Simulation summary

- tetragonal CGa2Ni2Y (I4/mmm): PBE atomic volume 15.4 Å³/atom
- Li2SrSnS4 (I-42m), at 3 GPa: optB88-vdW atomic volume 21.1 Å³/atom; vs measured: Li2SrSnS4 (I-42m) at ambient pressure: volume 21.94 Å³/atom (296 K, diffraction)